Calculated properties

Within r2SCAN, the (H_{i}–V_{Se}) defect complex in zinc(II) selenide is found to have a metastable (0/-1) charge transition level above the VBM of 1.12 eV.
The (Ta_{Hf}–N_{O}) defect complex in monoclinic hafnium dioxide (P2_1/c) was studied in HSE06 (remark: the host may rearrange around N_O–Ta_Hf(+5)), where its defect magnetic moment μ in the q = +5 state equals 1 Bohr magnetons.
The point defect V_{Ca}^0 in CaSi2Zn2 (I4/mmm) (Ca-rich) was studied in r2SCAN, where its energy of formation with atoms fixed at their unrelaxed positions equals 2.34 eV.
Within HSE06, the (Sr_{La}–N_{O}) defect complex in hexagonal lanthanum(III) oxide is found to have a pair binding energy (Fermi level in the middle of the gap, isolated defects minus complex) of -0.23 eV and a pair binding energy (Fermi level at the conduction band minimum, isolated defects minus complex) of -0.23 eV.
Within r2SCAN, a (101)-oriented GeNb2Sb2Si surface (P-4m2) (a half-occupied layer of Sb termination above Sb and Si) is found to have a work function φ of 4.68 eV.
Within r2SCAN+rVV10 with HSE06 band edges, the point defect Mn_{Ag} in AgBaSb (P6_3/mmc) is found to have a number of singly occupied orbitals in the +1 charge state of 5 and a number of singly occupied orbitals in the 0 charge state of 4.
The (Si_{Hf}–F_{O}) defect complex in ordered Hf0.5Zr0.5O2 (Pc) (an ordered alloy) was studied in PBE0, where its (+1/-1) charge transition level above the VBM equals 5.41 eV.
The point defect V_{Ag} in AgCuGa2Se2Te2 (C2) was studied in DD-RSH-CAM, where its (0/-1) charge transition level above the VBM equals 0.04 eV and its (0/-1) charge transition level below the CBM equals 1.49 eV.
The (10-10) surface of hexagonal BaAl2O4 (P63) (ending in Ba4O4 over O, from the bulk band edges) was studied in r2SCAN, where its IP equals 5.08 eV.
Within r2SCAN, In4GeS4 (Pa-3) is found to have a volume of 25.9 Å³ per atom. Measurements on it find a volume of 24.75 Å³/atom (diffraction).
a (001)-oriented Ag2AlGaTe4 surface (I-4) (a half-occupied layer of AgGa termination above 2 Te, from the bulk band edges) was studied in HSE06, where its CBM depth below vacuum equals 3.77 eV.
Within HSE06, a (101)-oriented chalcopyrite silver gallium diselenide surface (Ag termination above Se, from the bulk band edges) is found to have a CBM depth below vacuum of 4.33 eV.
Sn on Al's site in α-Al2O3 (R-3c) was studied in HSE06, where its metastable (+1/0) charge transition level above the VBM equals 5.94 eV, its metastable (+1/0) charge transition level below the CBM equals 2.16 eV, its metastable (0/-1) charge transition level above the VBM equals 5.70 eV and its metastable (0/-1) charge transition level below the CBM equals 2.40 eV.
Within r2SCAN+rVV10 with HSE06 band edges, the point defect Cl_{i} in caesium hexachlorogermanate (Fm-3m) (in the growth that favours it most) is found to have a ΔH_f (E_F = E_VBM + E_g/2) of 2.19 eV.
The point defect V_{Al}^0 in ordered Ga0.25Al1.75O3 (R-3) (site 6c at 0 0 0.35, Al-rich) was studied in r2SCAN, where its defect formation energy equals 12.95 eV.
Within r2SCAN, the (01-11) surface of δ-Ni2Al3 (P-3m1) (ending in Al over Ni) is found to have an Al surface-atom displacement along the outward normal, referenced to the slab center of -0.26 Å.